DFT results

crystal & space group & system & theory & remark & result & measured \\
\hline
GaInS$_{2}$ & P3m1 & two-dimensional (2D) nanosheet, 2 layers thick & PBE+D3(BJ) & doubtful & electron affinity 4.85 eV & - \\
Cu$_{3}$AgO$_{2}$ & R-3m & substitutional Hg impurity at the Ag site, 1 of 4 replaced & MACE-MPA-0+D3(BJ) (machine-learned potential) & - & substitution energy 0.02 eV & - \\
ordered chalcopyrite SnZnP$_{2}$ & - & - & DFT (r2SCAN) & - & formation energy -0.27 eV/atom & formation enthalpy -86.6 kJ/mol \\
zinc-blende AlAs & - & neutral Al on the As site, simulation box of 32 atoms & optB88-vdW & - & largest spin moment on one atom 0.540 μB & - \\
BN & Fmm2 & two-dimensional (2D) nanosheet, 2 layers thick & DFT (LDA) & - & electron affinity 2.01 eV & BN (cubic, F-43m): electron affinity -0.3 eV \\
NiSr$_{2}$TeO$_{6}$ & I4/m & - & hybrid DFT (HSE06) & not the ground state & calculated widest gap near the Fermi level 3.684 eV; calculated gap between filled and empty levels 3.684 eV; largest spin moment on one atom 1.730 μB & NiSr2TeO6 (C2/m): band gap 3.97 eV (powder, diffuse reflectance) \\
Ti$_{2}$SiGe & Pmmm & substitutional Ga impurity at the Ge site, (100) biaxial strain ε$_{∥}$ = -1.2% (ordered-cell indexing), 1 of 8 sublattice sites & r2SCAN+D3(BJ) & - & density of states within about 0.4 eV of the Fermi level 0.564 states/eV per atom & - \\
CuNiCo & P3m1 & substitutional Mn impurity at the Cu site, 25% Mn doping & revPBE & - & density of states within about 0.4 eV of the Fermi level 1.039 states/eV per atom; spin polarisation near the Fermi level -54.84 %; net spin moment of the cell 12.15 μB; largest spin moment on one atom 3.132 μB & - \\
MnP-type NiSi & Pnma & (100) surface, 10.2 Å film & revPBE & - & density of states within about 0.2 eV of the Fermi level 0.412 states/eV per atom & - \\
MgZnSiO4 & Imma & - & DFT (r2SCAN) & - & lattice constant a 5.616 Å; lattice constant b 5.757 Å; lattice constant c 8.474 Å & - \\
Pb$_{5}$S$_{4}$Se & C2/m & - & DFT (LDA) & doubtful: the gap is so narrow that the bands may be inverted & hole mass (harmonic mean over directions) 0.105 m_e & - \\
InCu$_{2}$Ag$_{3}$ & P-6m2 & - & DFT-PBEsol & - & density of states within about 0.4 eV of the Fermi level 0.282 states/eV per atom & - \\
Ga$_{3}$P$_{2}$As & I-4m2 & - & HSE06@PBE & - & calculated smallest direct gap 2.184 eV & - \\
Sb2Se3 & Pnma & sheet, 1 layer & PBE+D3(BJ) & doubtful & electron effective mass 0.14 m_e & - \\
SnAu$_{5}$ & R32 & substitutional In impurity at the Sn site, 1 of 4 replaced & DFT (r2SCAN) & - & density of states within about 0.4 eV of the Fermi level 0.284 states/eV per atom & - \\
NiClI & R3m & - & DFT (LDA) & - & bulk modulus 31 GPa & - \\
(001)-oriented NiRuGeSi surface & P2$_{1}$/m & d$_{slab}$ = 6.5 Å & DFT-PBE & - & density of states within about 0.2 eV of the Fermi level 0.454 states/eV per atom & - \\
alpha-quartz SiO2 & P3221 & (0001) surface, 9.1 Å film & DFT (r2SCAN) & - & electron affinity 4.26 eV & SiO2 (amorphous): electron affinity 0.9 eV (298 K) \\
(110)-oriented MnS surface & Fm-3m & d$_{slab}$ = 10.1 Å & DFT (LDA) & - & density of states within about 0.2 eV of the Fermi level 0.848 states/eV per atom; spin polarisation near the Fermi level -29.26 %; largest spin moment on one atom 3.053 μB & - \\
ZrHfS$_{3}$Se & Cm & two-dimensional (2D) nanosheet, 2 layers thick & PBE+D3(BJ) & - & electron affinity 5.25 eV & - \\
hexagonal NbSi$_{2}$ & - & - & DFT-PBE & - & lattice constant a 4.813 Å; lattice constant c 6.612 Å; density 5.599 g/cm³; mean distance to the nearest neighbour 2.589 Å; shortest distance between two atoms 2.573 Å & a = 4.797 Å (hexagonal), density 5.69 g/cm³ (hexagonal, from X-rays) \\
GeBi$_{2}$Te$_{4}$ & R-3m & two-dimensional (2D) nanosheet, 1-layer & DFT (r2SCAN) & - & electron affinity 4.09 eV & - \\
Pt2Mo-type VNi2 & Immm & (001) surface, 11.4 Å film & DFT-PBE & - & surface energy 2.67 J/m2 & - \\
MgZnSSe & I212121 & - & PBE+D3(BJ) & doubtful: the cell isn't fully relaxed & volume 22.8 Å³/atom & - \\